DFT results

| Crystal | Symmetry | System | experiment | Theory | Remark | Result |
|---|---|---|---|---|---|---|
| trigonal RuRh2Ag | P3m1, trigonal | - | - | MACE-MPA-0 (machine-learned potential) | - | elastic stiffness constant C44 55.08 GPa; ν_H 0.316; longitudinal wave velocity of the polycrystalline aggregate 5.101 km/s; transverse acoustic velocity v_T in polycrystalline form 2.645 km/s; Debye temperature from elastic constants 358.5 K |
| ZrNbF6 | Fm-3m | - | - | GGA-PBEsol | - | bulk modulus 102 GPa |
| tetragonal PtZn3 | I4/mmm, tetragonal | - | - | DFT-LDA | - | resistivity–mean free path product in the basal plane 9.661 10⁻¹⁶ Ω m²; ρ_0λ along c 15.81 10⁻¹⁶ Ω m² |
| tetragonal TaPd | P4/mmm, tetragonal | - | - | r²SCAN | - | electronic density of states near the Fermi level (within about 0.4 eV) 0.673 states/eV per atom; highest Γ-point phonon frequency of the simulation cell 214.7 cm^-1 |
| cubic CrCu3Se4 | P-43m, cubic | - | - | optB88-vdW | - | net magnetization 0.12 μ_B/atom |
| rhombohedral ordered In0.8Al0.2P0.2Sb0.8 | R3m, rhombohedral | - | - | v2-sregTM | - | electronic density of states near the Fermi level (within about 0.2 eV) 0.034 states/eV per atom |
| monoclinic Ag2LiAsTe2Se2 | C2, monoclinic | - | - | r²SCAN | - | mass per unit volume 5.274 g/cm³; mean nearest-neighbour (NN) spacing 2.526 Å; lattice constant a 8.667 Å; unit cell dimension b 11.67 Å; lattice constant c 6.134 Å; angle between the a and c axes of the conventional cell 133.8 deg |
| orthorhombic CaMg2Se3 | Immm, orthorhombic | - | - | SG4 | - | E_form -1.45 eV/atom |
| monoclinic BaSrRuCdO6 | Cm, monoclinic | - | - | v2-sregTM | - | net magnetization 0.20 μ_B/atom |
| cubic Mg2FeH6 | Fm-3m, cubic | P = 20 GPa | Mg2FeH6 (Fm-3m) at ambient pressure: highest zone-centre phonon = 1873 cm⁻¹ (Raman and inelastic neutron scattering) | GGA-PBEsol | without LO-TO splitting | maximum zone-center phonon frequency (no LO-TO splitting) 2056 cm^-1 |
| monoclinic BaCaBiTaO6 | Cm, monoclinic | same cell size and shape as BaSrBiTaO6 | - | r²SCAN | - | mean nearest-neighbour (NN) spacing 2.115 Å; average distance from the Ca site to its 5 nearest neighbors 2.431 Å |
| orthorhombic V2BC | Amm2, orthorhombic | - | - | HSE | - | E_form -0.67 eV/atom |
| tetragonal MoCuAl4 | P4/mmm, tetragonal | - | - | EAM (force field) | doubtful: it relaxed to a cell whose proportions differ from the given one's by over 8% | elastic stiffness constant C11 57.89 GPa; elastic stiffness constant C12 113.0 GPa; elastic stiffness constant C13 70.81 GPa; elastic stiffness constant C33 82.72 GPa; elastic stiffness constant C44 10.95 GPa |
| orthorhombic TiNbMg | Imm2, orthorhombic | - | - | GGA-PBEsol | - | V/N 18.0 Å3/atom |
| Co2RuSi2 | I4/mmm | +2% biaxial strain in the (001) plane | - | r²SCAN | - | calculated band gap 0.00 eV |
| trigonal ordered Sn0.5Ge0.5 | P3m1, trigonal | P = 4.5 GPa | - | GGA-PBEsol | without LO-TO splitting | maximum zone-center phonon frequency (no LO-TO splitting) 253 cm^-1 |